DFT results

r2SCAN meta-GGA predicts that CuSnBi (R-3m) (6 GPa) has a ΔV/V0 of -7.938 %. HSE06 hybrid DFT predicts that SrPt2As (I-42d) has a formation enthalpy of -0.8 eV/atom. HSE06 hybrid DFT gives NaAgTa2N4 (C2) (atomic ordering with C2 symmetry) a ρ_calc of 7.457 g/cm³, a mean distance to the closest neighbouring atom of 2.053 angstrom, a unit cell dimension a of 7.357 angstrom, a unit-cell edge length b of 9.042 angstrom, a cell length c of 11.62 angstrom and a lattice angle β of the conventional cell of 108.5 degrees. HSE06 hybrid DFT predicts that Pt5Mn (P4/mmm) (remark: not the ground state) has a net magnetization of 0.5 Bohr magnetons per atom. r2SCAN+D3(BJ) gives TeSbCl (P3m1) an elastic stiffness constant C33 of 28.42 GPa, an elastic stiffness constant C44 of 11.14 GPa and a Poisson's ratio from the Hill-averaged bulk and shear moduli of 0.259. r2SCAN meta-GGA predicts that MgMn2GeO6 (R3) has a net magnetization of 0.2 Bohr magnetons per atom. MS-PBEl gives VMnFeIn (F-43m) (remark: doubtful) a net magnetization of 1.1 Bohr magnetons per atom. DFT (PBEsol) predicts that GdZrSb (I4/mmm) (4 GPa) has a net magnetization of 2.5 Bohr magnetons per atom. CHGNet 0.3.0 (machine-learned potential) gives VMoF6 (P4/mmm) (P4/mmm ordering, 67% unlike pairs) a relative energy E_rel (reference: Fm-3m ordering) of 6.483 meV atom⁻¹. rVV10 gives C4H10N2S4 (P2_1/c) a lowest optical phonon frequency at Γ (imaginary shown as negative) of 44.83 1/cm. PBE0 predicts that B3N2P (Fmm2) (1 GPa) has a calculated band gap Eg of 1.8 eV. DFT (PBEsol) gives Cd3HgS4 (Amm2) ((010) biaxial strain, ε = +0.75%) a conduction-band effective mass of 0.09 mₑ. optPBE-vdW gives NiTi (P-3) ([0001], [1-100] shear strain component = +3.38%) a calculated band gap Eg of 0.0 eV. Experiment gives unstrained NiTi (phase not stated) a band gap of 0 eV (metallic, no gap). PET-OMat-S (machine-learned potential) predicts that Al5WCo4 (P4/mmm) has an arithmetic mean of the Voigt and Reuss shear moduli of 93.79 GPa, a Hill-averaged Young's modulus of 240.2 GPa, an elastic stiffness constant C11 of 283.3 GPa, an elastic stiffness constant C12 of 132.9 GPa, an elastic stiffness constant C13 of 145.0 GPa and an elastic stiffness constant C33 of 233.0 GPa. r2SCAN meta-GGA predicts that Ba2Lu2O5 (Ima2) has a unit cell dimension a of 16.57 angstrom, a unit-cell edge length b of 6.326 angstrom, a cell length c of 6.144 angstrom, a ρ_calc of 7.267 g/cm³ and a mean distance to the closest neighbouring atom of 2.256 angstrom. r2SCAN+rVV10 predicts that Hf4NiPd7Pb4 (P-43m) has a formation enthalpy of -0.5 eV/atom. DFT (PBEsol) predicts that Ba4NiAgO8 (Cmmm) (ε_[100] = +1%, uniaxial) has a net magnetization of 0.1 Bohr magnetons per atom. r2SCAN meta-GGA predicts that MgAl2PbO6 (R3) has a formation enthalpy of -2.5 eV/atom. SG4 predicts that MgCdHg2Se4 (I-42m) (remark: doubtful: it includes the strain energy of another functional's geometry) has a formation enthalpy of -0.5 eV/atom. PET-OMat-S (machine-learned potential) predicts that Pd2Sn (P6_3/mmc) has an elastic stiffness constant C44 of 19.15 GPa, a Poisson's ratio from the Hill-averaged bulk and shear moduli of 0.405, a longitudinal sound speed in the polycrystalline material of 4.021 km/s, a polycrystalline transverse sound velocity of 1.607 km/s and a θD from the mean sound velocity of 209.8 K. PET-OMat-S (machine-learned potential) predicts that FeCo2Ga (Fm-3m) has a volume per atom of 12 A^3/atom. Measurements on it find a volume of 11.80 Å³/atom (diffraction). DFT (PBEsol) predicts that chromium diboride (Cmmm) (AFM ↑↓↑↓) has a unit cell dimension a of 2.952 angstrom, a unit-cell edge length b of 5.077 angstrom, a cell length c of 2.997 angstrom, a ρ_calc of 5.443 g/cm³ and a mean distance to the closest neighbouring atom of 1.884 angstrom. Measurements on CrB2 (P6/mmm) find a density of 5.2 g/cm³. PET-OMAD-S (machine-learned potential) gives BaRh3Cd2 (P6/mmm) a bulk elastic modulus of 108 GPa. SCAN0 gives C2H6Cd (P2_1/c) (6 GPa) a calculated band gap Eg of 5.7 eV.